Computed values

According to GGA-PBE, ZrWNi [Imma] (no spin) has a lattice parameter a of 5.099 Å, a b of 5.159 Å, a c of 7.521 Å, a ρ of 11.21 g/cc and an average nearest-neighbour interatomic distance of 2.710 Å. According to GGA-PBEsol, CaYPS [P4/mmm] has a lattice parameter a of 3.964 Å, a c of 5.642 Å, a ρ of 3.598 g/cc, an average nearest-neighbour interatomic distance of 2.803 Å, a distance from yttrium to the closest atom in its first coordination shell of 2.803 Å and a maximum distance from Y to its first-shell neighbors of 2.821 Å. At the GGA-PBE level, Zr₃S₄ [Cmmm] (-3% biaxial strain in the (100) plane) shows a lattice parameter a of 7.596 Å, a b of 9.891 Å, a c of 3.555 Å, a ρ of 4.997 g/cc, an average nearest-neighbour interatomic distance of 2.531 Å and a distance from zirconium to the closest atom in its first coordination shell of 2.473 Å. According to GGA-PBEsol, ordered Cd₀.₅Zn₀.₅S [P3m1] has a lattice parameter a of 3.932 Å, a c of 13.04 Å, a ρ of 4.603 g/cc, an average nearest-neighbour interatomic distance of 2.386 Å, a distance from cadmium to the closest atom in its first coordination shell of 2.477 Å and a maximum distance from Cd to its first-shell neighbors of 2.507 Å. According to PBE+D3(BJ), ordered Hf₀.₅Zr₀.₅S₀.₇₅Se₁.₂₅ [P3m1] (+1% biaxial strain in the (0001) plane) has a lattice parameter a of 3.721 Å, a c of 23.68 Å, a ρ of 6.026 g/cc, an average nearest-neighbour interatomic distance of 2.618 Å, a distance from sulfur to the closest atom in its first coordination shell of 2.548 Å and a maximum distance from S to its first-shell neighbors of 2.559 Å. According to GGA-PBEsol, InGaNSb [P3m1] (-2% biaxial strain in the (0001) plane) has a lattice parameter a of 3.793 Å, a c of 6.718 Å, a ρ of 6.354 g/cc, an average nearest-neighbour interatomic distance of 2.171 Å, a distance from antimony to the closest atom in its first coordination shell of 2.570 Å and a maximum distance from Sb to its first-shell neighbors of 2.892 Å. According to rev-vdW-DF2, WMo3Te8 [Pmm2] (-1% uniaxial strain along [001]) has a lattice parameter a of 3.543 Å, a b of 14.10 Å, a c of 6.062 Å, a ρ of 8.185 g/cc, an average nearest-neighbour interatomic distance of 2.725 Å and a distance from molybdenum to the closest atom in its first coordination shell of 2.724 Å. At the GGA-PBEsol level, GeSi₄C [P3m1] (+2% biaxial strain in the (0001) plane) shows a lattice parameter a of 3.684 Å, a c of 8.973 Å, a ρ of 3.101 g/cc, an average nearest-neighbour interatomic distance of 2.152 Å, a distance from silicon to the closest atom in its first coordination shell of 1.902 Å and a maximum distance from Si to its first-shell neighbors of 2.385 Å. According to GGA-PBEsol, a sheet of LiO4I has a lattice parameter a of 4.548 Å, an average nearest-neighbour interatomic distance of 1.825 Å and a geometric thickness (center to center of the outermost atoms) of 2.003 Å. According to GGA-PBEsol, ordered Hg₀.₅Zn₀.₅S₀.₅Se₀.₅ [P3m1] has a lattice parameter a of 4.044 Å, a c of 13.49 Å, a ρ of 6.552 g/cc, an average nearest-neighbour interatomic distance of 2.447 Å, a distance from mercury to the closest atom in its first coordination shell of 2.511 Å and a maximum distance from Hg to its first-shell neighbors of 2.622 Å. According to GGA-PBEsol, KNaSeO₄ [P3̄m1] has a lattice parameter a of 5.775 Å, a c of 7.378 Å, a ρ of 3.196 g/cc and an average nearest-neighbour interatomic distance of 1.902 Å. According to r²SCAN, ordered In₀.₇₅Al₀.₂₅N [Pm] (+1.5% biaxial strain in the (001) plane) has a lattice parameter a of 5.640 Å, a b of 3.469 Å, a c of 5.902 Å, a ρ of 6.147 g/cc, an average nearest-neighbour interatomic distance of 2.032 Å and a distance from nitrogen to the closest atom in its first coordination shell of 1.901 Å. At the r2SCAN+rVV10 level, ordered GeSe₀.₅Te₀.₅ [P2₁/m] shows a lattice parameter a of 4.350 Å, a b of 4.038 Å, a c of 11.86 Å, a ρ of 5.693 g/cc, an average nearest-neighbour interatomic distance of 2.625 Å and a β angle of the conventional unit cell of 99.75 °. At the GGA-PBE level, ordered Hf₀.₂₅Zr₀.₇₅O₂ [Pmm2] shows a lattice parameter a of 3.617 Å, a b of 7.233 Å, a c of 5.278 Å, a ρ of 6.976 g/cc and an average nearest-neighbour interatomic distance of 2.075 Å. At the PBE+U level, La₃CoSnO₈ [Cmcm] shows a lattice parameter a of 6.108 Å, a b of 16.94 Å and a c of 7.631 Å. According to GGA-PBEsol, Cd₃Se₂Te [P3m1] (+1.5% uniaxial strain along [0001]) has a lattice parameter a of 4.382 Å, a c of 10.95 Å, a ρ of 5.682 g/cc, an average nearest-neighbour interatomic distance of 2.671 Å, a distance from selenium to the closest atom in its first coordination shell of 2.638 Å and a maximum distance from Se to its first-shell neighbors of 2.670 Å. At the GGA-PBEsol level, tetragonal STO [I4/mcm] (+1.5% uniaxial strain along [001]) shows a lattice parameter a of 5.473 Å, a c of 7.933 Å, a ρ of 5.130 g/cc, an average nearest-neighbour interatomic distance of 2.090 Å, a distance from oxygen to the closest atom in its first coordination shell of 1.947 Å and a maximum distance from O to its first-shell neighbors of 1.983 Å. In experiments on unstrained SrTiO3 (I4/mcm), a = 5.511, c = 7.796 Å (diffraction). In experiments on unstrained SrTiO3 (Pm-3m), the density is 5.12 g/cm³ (293 K). At the GGA-PBE level, La4FeSb9 [C2/m] shows a lattice parameter a of 24.55 Å, a b of 4.258 Å, a c of 15.78 Å and a β angle of the conventional unit cell of 97.70 °. According to GGA-PBE, MnRhCd₂ [Fm3̄m] (at 4.5 GPa) has a lattice parameter a of 6.418 Å, a ρ of 9.614 g/cc, an average nearest-neighbour interatomic distance of 2.779 Å, a distance from cadmium to the closest atom in its first coordination shell of 2.779 Å, a maximum distance from Cd to its first-shell neighbors of 2.779 Å and a relative volume variation of -3.830 %. At the GGA-PBE level, cubic perovskite lanthanum manganite (at 2 GPa) shows a lattice parameter a of 3.886 Å, a ρ of 6.843 g/cc, an average nearest-neighbour interatomic distance of 2.104 Å and a mean distance d_avg of the 6 nearest atoms from the Mn site of 1.943 Å. Experiment gives LaMnO3 (orthorhombic perovskite, Pnma) at ambient pressure a density of 6.57 g/cm³ (0.02% Mn4+, from lattice constants). According to GGA-PBE, TbIrSi₂ [Immm] has a lattice parameter a of 4.208 Å, a b of 8.625 Å, a c of 15.76 Å, a ρ of 9.459 g/cc, an average nearest-neighbour interatomic distance of 2.551 Å and a distance from silicon to the closest atom in its first coordination shell of 2.374 Å. According to GGA-PBEsol, alpha-zirconium monosilicide (-3% biaxial strain in the (001) plane) has a lattice parameter a of 6.737 Å, a b of 3.658 Å, a c of 5.363 Å, a ρ of 5.995 g/cc, an average nearest-neighbour interatomic distance of 2.531 Å and a distance from silicon to the closest atom in its first coordination shell of 2.411 Å. As measured, ZrSi (Pnma) has a = 6.993, b = 3.784, c = 5.3 Å (powder, Debye-Scherrer XRD, on the paper's own axes). As measured, unstrained ZrSi (FeB type, Pnma) has a density of 5.66 g/cm³. According to r²SCAN, ordered Mg₀.₂₅Cd₀.₂₅Zn₀.₅Te [Cm] has a lattice parameter a of 14.77 Å, a b of 4.443 Å, a c of 7.767 Å, a ρ of 5.142 g/cc, an average nearest-neighbour interatomic distance of 2.693 Å and a β angle of the conventional unit cell of 99.76 °. At the r²SCAN level, a sheet of MgP2SnS6 shows a lattice parameter a of 6.360 Å, an average nearest-neighbour interatomic distance of 2.181 Å, a geometric thickness (center to center of the outermost atoms) of 3.352 Å, a distance from sulfur to the closest atom in its first coordination shell of 2.030 Å and a maximum distance from S to its first-shell neighbors of 2.030 Å.